double perovskite Cs2NaFeCl6: theory against experiment

Lattice constant a: lab: 10.34 Å (300 K, diffraction); 10.278 Å (30 K, neutron powder diffraction); 10.34 Å (295 K, powder X-ray diffraction); 10.333 Å (X-ray powder diffraction) | calculated: r²SCAN+U+rVV10 10.27 Å; GGA-PBEsol 10.26 Å; r²SCAN+rVV10 10.26 Å; PBE0 10.44 Å; r²SCAN0 10.35 Å; AM05 10.43 Å; GGA-PBE 10.52 Å; RPBE 10.86 Å; revPBE+D3 10.44 Å; HSE 10.45 Å; revTPSS 10.42 Å; r²SCAN 10.36 Å; DFT-LDA 10.02 Å; LAK 10.33 Å
Band gap: lab: 2.48 eV (optical gap, at 90 K, by optical absorption, on a single crystal); 2.07 eV | calculated: HLE17, on the r²SCAN+U+rVV10 structure 1.59 eV; PBEsol with its own U and V, on the r²SCAN+U+rVV10 structure 2.02 eV; DFT-LDA 0.40 eV; G0W0@r²SCAN+U with spin-orbit coupling, on the r²SCAN+U+rVV10 structure 4.29 eV; HISS, on the r²SCAN+U+rVV10 structure 3.89 eV; TASK, on the r²SCAN+U+rVV10 structure 2.22 eV; HSE 3.11 eV; G0W0@HSE06, on the r²SCAN+U+rVV10 structure 4.78 eV; GGA-PBE 0.86 eV; BEEF-vdW 1.02 eV; PBE0 3.91 eV; mBJ, on the r²SCAN+U+rVV10 structure 2.39 eV; r²SCAN 1.68 eV; LAK 1.91 eV
Volume: lab: 27.64 Å³/atom (300 K, diffraction) | calculated: HSE 28.51 Å³/atom; GGA-PBE 29.13 Å³/atom; vdW-DF-cx 27.31 Å³/atom; r²SCAN+D3 27.19 Å³/atom; rev-vdW-DF2 27.34 Å³/atom; DFT-LDA 25.13 Å³/atom; PBE0 28.43 Å³/atom; GGA-PBEsol 27 Å³/atom; r²SCAN 27.83 Å³/atom; r²SCAN+rVV10 26.96 Å³/atom; r²SCAN+D4 27.45 Å³/atom; r²SCANh 27.77 Å³/atom; revPBE+D3 28.42 Å³/atom; revTPSS 28.31 Å³/atom
Highest zone-center phonon (calculated without LO-TO splitting): lab: 299.7 cm⁻¹ (single crystal, 110 K, polarised Raman scattering) | calculated: GGA-PBEsol 284 cm⁻¹; r²SCAN+D3 293 cm⁻¹; revPBE 251 cm⁻¹; r²SCAN+rVV10 295 cm⁻¹; r²SCAN 287 cm⁻¹; r²SCAN+D4 291 cm⁻¹; PET-OMat, harmonic, on a structure that the potential relaxed and DFT didn't 294 cm⁻¹; vdW-DF2 261 cm⁻¹; GGA-PBE 266 cm⁻¹; DFT-LDA 300 cm⁻¹; optB86b-vdW 283 cm⁻¹; optB88-vdW 281 cm⁻¹; PBE+D3 280 cm⁻¹; rVV10 282 cm⁻¹